{"formula": "CrGeO4", "sg": "I41md", "xc": "HSE06 hybrid DFT", "calculated E_gap [eV]": 1.25}
{"formula": "HgIBr", "sg": "P21", "xc": "HSE06 hybrid DFT", "calculated E_gap [eV]": 3.00, "experimental value": "HgIBr (alloy, Cmc21): band gap = 2.7 eV (approximate absorption edge from UV-vis diffuse reflectance)"}